How well do first-principles methods describe BaCu2GeSe4 (P3121)?

Band gap: lab: 1.88 eV (powder); 1.91 eV (optical gap, at an unstated temperature) | calculated: r²SCANh 1.56 eV; r²SCAN 0.82 eV; r²SCAN+rVV10 0.86 eV; DD-r²SCANH with spin-orbit coupling 1.57 eV; an optimally tuned hybrid with spin-orbit coupling 1.95 eV; HSE 1.61 eV; DD-RSH-CAM with spin-orbit coupling 2.06 eV
Lattice constant a: lab: 6.501 Å (single crystal, 296 K, single-crystal X-ray diffraction) | calculated: r²SCAN 6.531 Å
Lattice constant c: lab: 16.266 Å (single crystal, 296 K, single-crystal X-ray diffraction) | calculated: r²SCAN 16.27 Å